DFT results

With PBE, we obtain for LaAuSi (space group I41md) a ΔE_f of -0.9 eV atom⁻¹.

As measured, InSe (R3m) has a smallest direct gap of 1.35 eV (rhombohedral). With LDA, we obtain for rhombohedral InSe (space group R3m) a calculated smallest direct gap of 0.198 eV.

Calculations on trigonal Nb2Mo2CN3 (space group P3m1) with MACE-MPA-0 (machine-learned potential) yield an average volume per atom of 11 A^3/atom.

With PBE+D2, we obtain for rhombohedral AlCuAsBr (space group R3m) a DOS near E_F (about ±0.2 eV) of 0.422 states/eV per atom and a mean Fermi velocity ⟨v_F⟩ of 6.022 10⁵ m/s.

Calculations on orthorhombic Cd4S2SeTe (space group Pmm2) (at 3 GPa) with r²SCAN+rVV10 yield a DOS near E_F (about ±0.2 eV) of 0.134 states/eV per atom.

Calculations on PbMnPAs (space group P3m1) with MACE-MPA-0 (machine-learned potential) yield a ΔE_f of 0.1 eV atom⁻¹.

Calculations on tetragonal NbTaK2O6 (space group P4/mmm) with r²SCAN+D3(BJ)-ATM (remark: doubtful) yield an effective mass of electrons of 0.43 m_e.

With PET-OMAD-S (machine-learned potential), we obtain for Pb5C4Ge (space group P3m1) an average volume per atom of 21 A^3/atom.

Experiment gives HgSO4 (Pmn21) a volume of 12.65 Å³/atom (diffraction). With PBE+D3(BJ), we obtain for HgSO4 (space group F-43m) an average volume per atom of 25 A^3/atom.

Calculations on a nanosheet of MoWS4 with r²SCAN yield an E_vac − E_VBM of 6.0 eV.

Calculations on a sheet of SnGeRhVTe6 with r²SCAN (remark: doubtful) yield an E_vac − E_VBM of 4.9 eV.

Calculations on tetragonal PbHgF6 (space group P4/mmm) with PBE+D3 yield a DOS near E_F (about ±0.2 eV) of 0.128 states/eV per atom.